| formula | space group | case | functional | remark | result | experiment |
|---|---|---|---|---|---|---|
| In2Te5 | #12 | - | r2SCAN+D3(BJ) | - | CBM effective mass 0.31 m_0 | - |
| Cu2Sn2Sr | #12 | - | LDA | - | average DOS within approximately ±0.2 eV of the Fermi level 0.411 states/eV per atom | - |
| AsLaRu2Si | #107 | pressure: 6 GPa | r²SCAN | without LO-TO splitting | highest optical phonon frequency at Γ 389 1/cm | - |
| Ba3O9Sc2Zr | #164 | +4.5% isotropic strain within the (11-20) plane | MACE-MPA-0 (machine-learned potential) | - | atomic volume 15.8 Å³ per atom | - |
| C4LaY | #65 | - | optPBE-vdW | - | calculated E_gap 0.00 eV | - |
| As3SbY4 | #65 | - | HSE06 | doubtful: it includes the strain energy of another functional's geometry | enthalpy of formation -1.69 eV per atom | - |
| O3SeSnSr2 | #40 | - | r²SCAN | - | atomic volume 20.6 Å³ per atom | - |
| C2CuRb | #131 | - | HSE06 | - | lattice constant a 4.937 Å; ρ_calc 2.772 g cm⁻³; mean distance to the closest neighbouring atom 1.911 Å; average distance from Cu to its 2 nearest neighbors 1.848 Å | a = 4.926, c = 8.285 Å (diffraction) |
| Br6Tl2Zr | #12 | - | HSE06 | - | lattice constant a 13.18 Å; b-axis length 7.594 Å; lattice constant c 7.805 Å; ρ_calc 5.091 g cm⁻³; mean distance to the closest neighbouring atom 2.806 Å; conventional unit cell angle β 125.1 deg | - |
| I5Li2Rb3 | #71 | - | PBEsol | - | reciprocal of the direction-averaged inverse hole effective mass 0.823 m_0; GH 7.43 GPa; isotropic Young's modulus in the Voigt–Reuss–Hill (VRH) scheme 19.03 GPa; νH 0.280; aggregate compressional wave velocity VP 2.443 km s⁻¹ | - |
| Cl4MoOTl | #5 | - | optB86b-vdW+U | - | largest local spin magnetic moment μ_spin 0.933 μB | - |
| Al4MgY | #216 | - | HSE06 | without LO-TO splitting | highest optical phonon frequency at Γ 394 1/cm | - |